| formula | symmetry | system | theory | remark | result | expt. |
|---|---|---|---|---|---|---|
| BaO8Cl2 | Fddd | phosphorus substitutional on oxygen (2-fold site), 1 in every 32 substituted | PBEsol | doubtful: it relaxed to a cell whose proportions differ from the given one's by over 8% | calculated largest energy gap near the Fermi level 1.953 eV; calculated E_LUMO − E_HOMO 0.727 eV | - |
| RhIrW2 | - | (110)-oriented slab, about 8 Å thick, with copper in place of the outermost rhodium | HSEsol | - | N(E) within ~0.2 eV of E_F 0.559 states/eV per atom | - |
| (001)-oriented Hf2Sc3N4 surface | C2/m | 6.7 Å thin film | HISS | doubtful: it includes the strain energy of another functional's geometry | surface energy σ 2.19 J m-2 | - |
| Au3GeSb | P-1 | - | MACE-MPA-0 (machine-learned potential) | doubtful | lowest zone-center optical phonon frequency (negative if imaginary) 23.88 cm⁻¹ | - |
| TiMnCoPt | F-43m | Sc substituting for Ti, 1 in 8 | PBEsol+DMFT | - | largest screened d-shell local moment in the paramagnetic phase 3.743 μB; largest instantaneous d-shell magnetic moment 3.865 μB | - |
| BiSn4In10 | I4/m | neutral indium-site vacancy (10-fold site), pure-element reservoirs, 30-atom supercell | PBEsol | doubtful | formation energy 0.08 eV | - |
| Cd3O2S | Cc | - | PBEsol | - | cell volume per atom 18.5 Å³/atom | - |
| Zn4NiPtScLa | Amm2 | - | r2SCAN+rVV10 | - | calculated VBM–CBM gap 0.00 eV | - |
| Al4As3Sb | I-42m | sulfur substitutional on arsenic (site 1 of 2), 1 in every 15 substituted | HSE06 | - | calculated largest energy gap near the Fermi level 1.641 eV; calculated E_LUMO − E_HOMO 0.000 eV | - |
| (11-20)-oriented TlScGeCl6 surface | P312 | 13.4 Å thin film | LDA | - | electron affinity (EA) 3.69 eV | - |
| CaIrGaSn | Cmc21 | (110) surface, 11.8 Å film | PBEsol | - | surface energy σ 1.27 J m-2 | - |
| C11b molybdenum digermanide | - | platinum substitutional on germanium, 1 in every 18 substituted | OFR2 | - | N(E) within ~0.4 eV of E_F 0.400 states/eV per atom | - |
| NaSrAs | F-43m | (110) surface, 7.6 Å film | r2SCAN | - | electron affinity (EA) 2.65 eV | - |
| In12C2P3N | P1 | - | r2SCAN | - | calculated VBM–CBM gap 0.00 eV | - |
| Y2ScIn2 | P4/mbm | (100) surface, 15.6 Å film | BEEF-vdW | doubtful: it includes the strain energy of another functional's geometry | surface energy σ 1.29 J m-2 | - |
| Ti3InAl2 | P4/mmm | - | PBEsol | - | bulk elastic modulus 116 GPa | - |
| InSnI3 | R-3 | (0001) surface, 7.8 Å film | r2SCAN | - | IP 4.97 eV | - |
| PdMoTi2 | Fm-3m | - | AM05 | - | N(E) within ~0.4 eV of E_F 0.596 states/eV per atom | - |
| (101)-oriented SnV8 surface | I4/mmm | 8.6 Å thin film | HISS | doubtful: it includes the strain energy of another functional's geometry | surface energy σ 2.23 J m-2 | - |
| Rh2ZnSn4 | R-3m | neutral Sn interstitial, 28-atom cell, from the pure elements | r2SCAN | - | formation energy 0.94 eV | - |
| Co4Se7S | R3 | - | SevenNet-0 (machine-learned potential) | - | cell volume per atom 16.4 Å³/atom | - |
| Te2SeO7 | Pmn21 | nanosheet, 1-layer | rVV10 | - | hole effective mass (harmonic mean over directions) 2.335 m₀ | - |
| Sn2SSe3 | R-3m | nanosheet, layer count 2 | r2SCAN+rVV10 | - | IP 6.46 eV | - |
| SnCu2Au | Amm2 | - | LDA | - | N(E) within ~0.4 eV of E_F 0.285 states/eV per atom | - |
| In3PAs2 | Imm2 | (100) surface, 6.4 Å film | HSE06 | - | calculated VBM–CBM gap 1.12 eV | bulk In3PAs2 (alloy, F-43m): band gap = 0.7 eV (0 K, transmission edge and photoluminescence) |
| ZnCuF5 | C2/c | - | HSE12 | not the ground state | calculated largest energy gap near the Fermi level 3.489 eV; calculated E_LUMO − E_HOMO 2.988 eV; largest local spin magnetic moment μ_spin 1.374 μB | - |
| MgCd4Zn2Te7 | Imm2 | neutral Mg-on-Zn antisite (site 1 of 2), 28-atom cell, from the pure elements | r2SCAN | - | formation energy -1.02 eV | - |
| AgBrCl | Cm | sheet, 3 layers | HISS | - | calculated VBM–CBM gap 0.00 eV | - |
| Pb2STe | Pmc21 | Bi substituting for Pb (6-fold site), 1 in 16 | MS0 | - | calculated E_LUMO − E_HOMO 0.000 eV | - |
| GaZn3Mo2Ta4 | Amm2 | - | BLYP | - | calculated VBM–CBM gap 0.00 eV | - |
| (11-20)-oriented rubidium calcium chloride surface | R3c | 3.8 Å thin film | PBEsol | - | electron affinity (EA) 2.12 eV | - |
| (110)-oriented titanium(II) sulfide surface | I41md | 11.3 Å thin film | HSE06 | - | IP 3.29 eV | - |